Computed values

Task: estimate the DFT (PBEsol) result for zinc-blende cadmium sulfide (space group F-43m, No. 216) (remark: without LO-TO splitting).
Answer: top optical phonon 233 cm⁻¹
In the lab, CdS (F-43m) shows a highest zone-centre phonon of 246 cm⁻¹ (film, 4.1 nm, 100 K, in situ resonant Raman).

Q: What does DFT (PBEsol) give for AgAlSiTe4 (space group I-4, No. 82) (remark: without LO-TO splitting)?
A: The top optical phonon is 358 cm⁻¹.

Q: What does r2SCAN meta-GGA give for PdCuSbO (space group P4/nmm, No. 129) (remark: without LO-TO splitting)?
A: The top optical phonon is 524 cm⁻¹.

Task: estimate the SevenNet-l3i5 (machine-learned potential) result for Sr2Zn2OSe2F2 (space group I4/mmm, No. 139) (remark: without LO-TO splitting).
Answer: top optical phonon 345 cm⁻¹

Task: estimate the HISS+SOC result for CsKOsO4 (space group I-4, No. 82) (remark: without LO-TO splitting).
Answer: top optical phonon 955 cm⁻¹

Q: What does HSE06+D3 give for Kr (krypton) (space group Pm-3n, No. 223) (under 3 GPa) (remark: without LO-TO splitting)?
A: The top optical phonon is 136 cm⁻¹.

Q: What does PET-OMat-S (machine-learned potential) give for W2Rh3Zn (space group P4/mmm, No. 123) (remark: without LO-TO splitting)?
A: The top optical phonon is 223 cm⁻¹.

Q: What does HSE06 hybrid DFT give for Ag3PS4 (silver thiophosphate) (space group Pmn2_1, No. 31) ((001) biaxial strain, ε = +1%) (remark: without LO-TO splitting)?
A: The top optical phonon is 546 cm⁻¹.

Q: What does r2SCAN meta-GGA give for In4P3Bi (space group P-43m, No. 215) (remark: without LO-TO splitting)?
A: The top optical phonon is 291 cm⁻¹.

Q: What does SevenNet-l3i5 (machine-learned potential) give for Cr3SnGe2 (space group P6/mmm, No. 191) (remark: without LO-TO splitting)?
A: The top optical phonon is 316 cm⁻¹.

Task: estimate the PBEsol+D3 result for H (space group Pa-3) (at 3 GPa) (remark: without LO-TO splitting).
Answer: top optical phonon 4061 cm⁻¹
Experimentally, H2 (P63/mmc) at ambient pressure has a highest zone-centre phonon of 4150 cm⁻¹ (coherent Raman spectroscopy of the Q1(0) vibron).

Task: estimate the DFT (PBEsol) result for Al2Ir (space group Pmmm, No. 47) (remark: without LO-TO splitting).
Answer: top optical phonon 420 cm⁻¹

Q: What does MACE-MPA-0 (machine-learned potential) give for MgHg4Se4Te (space group I-4m2, No. 119) (remark: without LO-TO splitting)?
A: The top optical phonon is 248 cm⁻¹.

Task: estimate the r2SCAN meta-GGA result for PbO2 (lead dioxide) (space group I4/m, No. 87) (-4.5% strain along the [110] axis, no transverse cell relaxation) (remark: without LO-TO splitting).
Answer: top optical phonon 666 cm⁻¹
In experiments on unstrained PbO2 (P42/mnm), the highest zone-centre phonon is 653 cm⁻¹ (Raman).

Q: What does rVV10 give for GaSF (space group R3m, No. 160) (under 2 GPa) (remark: without LO-TO splitting)?
A: The top optical phonon is 594 cm⁻¹.

Task: estimate the PET-OMat-S (machine-learned potential) result for Ca2RhAgN (space group P4/mmm, No. 123) (remark: without LO-TO splitting).
Answer: top optical phonon 753 cm⁻¹